DFT results

compound, symmetry, case, functional, remark, result, lab value
CaLa2TiO6, R-3, -, PBE+U, -, calculated E_gap 3.45 eV, -
In2PSb, "P3m1, #156", -, PBE, -, bulk modulus 45 GPa, -
AlGa2NP2, "P3m1, #156", lattice parameters set to In2AlNP2 values, PBEsol, -, calculated E_gap 0.00 eV, -
NaLiCoO2, P21/c, -, r2SCAN, -, largest local magnetic moment (spin contribution) 2.520 Bohr magnetons, -
cotunnite-type SnCl2, "Pnma, #62", -, rev-vdW-DF2, -, calculated E_g^dir 3.301 eV, "band gap = 3.9 eV (300 K, diffuse reflectance)"
intermetallic PdPtNi2, "Cmmm, #65", lattice parameters set to FePtNi2 values, PBEsol, -, net magnetic moment μ 0.46 Bohr magnetons per atom, -
intermetallic CrFeCo3Cu3, "P-4m2, #115", -, MACE-MPA-0 (machine-learned potential), -, cell volume per atom 11.6 A^3/atom, -
sodium fluoride NaF, "Fm-3m, #225", lattice parameters set to AgF values, PET-OMAD-S (machine-learned potential), -, G_VRH 20.56 GPa; Hill Young's modulus E_H 48.07 GPa; C11 43.15 GPa; C12 14.73 GPa; C44 26.33 GPa; Poisson's ratio (Hill) 0.169, "unstrained NaF (Fm-3m): shear modulus = 31 GPa (polycrystal, 298 K), Young's modulus = 79.01 GPa (single crystal), C11 = 108.5 GPa (4.2 K), C44 = 28.2 GPa (298 K, ultrasonic pulse superposition), Poisson's ratio = 0.24; unstrained NaF (cubic, Fm-3m): C12 = 24.2 GPa (single crystal, 298 K)"
orthorhombic NiGe, Pnma, -, MS2, -, density of electronic states g(E) within roughly 0.2 eV on either side of the Fermi level 0.277 states/eV per atom, -
VY2PO8, "I-4m2, #119", ε_biax = -2% in the (001) plane, PET-OMat-S (machine-learned potential), -, strain energy per atom 7.482 meV per atom; mean in-plane stress (negative in compression) -4.826 GPa, -
GeSi7, "R3m, #160", ε_biax = -1% in the (0001) plane, CHGNet 0.3.0 (machine-learned potential), -, strain energy per atom 1.524 meV per atom; mean in-plane stress (negative in compression) -1.368 GPa, -
AgAu2, Cmcm, +0.5% biaxial strain in the (001) plane, vdW-DF2, -, density of electronic states g(E) within roughly 0.2 eV on either side of the Fermi level 0.274 states/eV per atom, -
W2TeO9, "Cm, #8", -, r2SCAN, doubtful, directional harmonic mean hole mass ⟨1/m_h*⟩⁻¹ 1.756 m_0, -
intermetallic TiNbMoAl, "F-43m, #216", -, PET-OMat-S (machine-learned potential), -, formation energy -0.22 eV/atom, -
Mg2SSe, "R-3m, #166", ε_biax = +2.4% in the (11-20) plane, HSE06@PBE, -, calculated E_g^dir 3.366 eV, -
Al2SeS, "P-6m2, #187", at a pressure of 2 GPa, SevenNet-l3i5+D3(BJ) (machine-learned potential), -, cell volume per atom 21.6 A^3/atom, -